First-principles data

| Compound | Space group | Case | Method | Remark | Result | measured |
|---|---|---|---|---|---|---|
| Cr2Ir | Cmcm | +1.5% biaxial strain in the (001) plane | PBEsol | - | elastic strain energy 6.499 meV per atom; average in-plane stress (σxx + σyy)/2 (tensile > 0) 5.796 GPa | - |
| NaBrF2 | #166 | 5 GPa | PBEsol | - | volume per atom 15.9 A^3/atom | - |
| MoPSb | #36 | - | r²SCAN | - | volume per atom 17.9 A^3/atom | - |
| intermetallic FePd | #221 | - | PBEsol | not the ground state | total magnetic moment per atom 1.70 μ_B/atom | Fe0.5Pd0.5 (alloy, Fm-3m): saturation moment per atom = 1.586 μB |
| Ba2TlSbO6 | #225 | -4.5% biaxial strain in (001), no Poisson relaxation | r²SCAN | - | elastic strain energy 73.70 meV per atom; average in-plane stress (σxx + σyy)/2 (tensile > 0) -19.72 GPa | - |
| C18H10Br2N2O4 | P21/c | - | SCAN0 | - | calculated Eg 0.52 eV | - |
| tetragonal BiOBr | P4/nmm | -1.5% biaxial strain in the (001) plane | G0W0+BSE | - | median optical excitation energy 5.643 eV | - |
| C4H5N3O2 | #1 | 4 GPa | rVV10 | - | volume per atom 8.0 A^3/atom | C4H5N3O2 (P1) at ambient pressure: volume = 9.69 Å³/atom (105 K, diffraction) |
| LaLuPBi | #160 | - | MACE-MPA-0 (machine-learned potential) | without LO-TO splitting | top zone-centre optical mode 223 cm-1 | - |
| CaPbTe2 (calcium lead telluride) | #123 | - | TPSS | doubtful | reciprocal of the direction-averaged inverse hole effective mass 0.147 mₑ | - |
| Ba4Hg2AsP3 | #1 | ordered P1 structure with 38% unlike-atom pairs | r²SCAN | - | calculated Eg 0.56 eV | - |
| ZnSbAs | P213 | at 1 GPa | HSE06 | - | calculated Eg 0.00 eV | - |
| C2H6Hg | #14 | - | r2SCAN+D3(BJ) | - | mass per unit volume 4.004 g/cm^3; average nearest-neighbor distance ⟨dNN⟩ 1.203 Å; a 3.855 Å; lattice parameter b 7.545 Å; interaxial angle β in the conventional cell 117.2 deg; mean bond length between the Hg site and its 2 nearest neighbours 2.104 Å | - |
| HfIr7 | Fm-3m | - | HSEsol | - | calculated Eg 0.00 eV | - |
| CuZnO2 (copper zinc oxide) | #156 | uniaxial [1-100] strain of +1% | r²SCAN | - | electronic density of states near the Fermi level (within about 0.2 eV) 0.676 states/eV per atom; average band velocity magnitude at EF 2.185 10⁵ m/s; elastic strain energy 0.333 meV per atom; uniaxial stress (+ tensile, − compressive) 0.964 GPa | - |
| Rb2CaMgSb2 (rubidium calcium magnesium antimonide) | #115 | uniaxial [001] strain of +1% | r²SCAN | - | volume per atom 37.7 A^3/atom | - |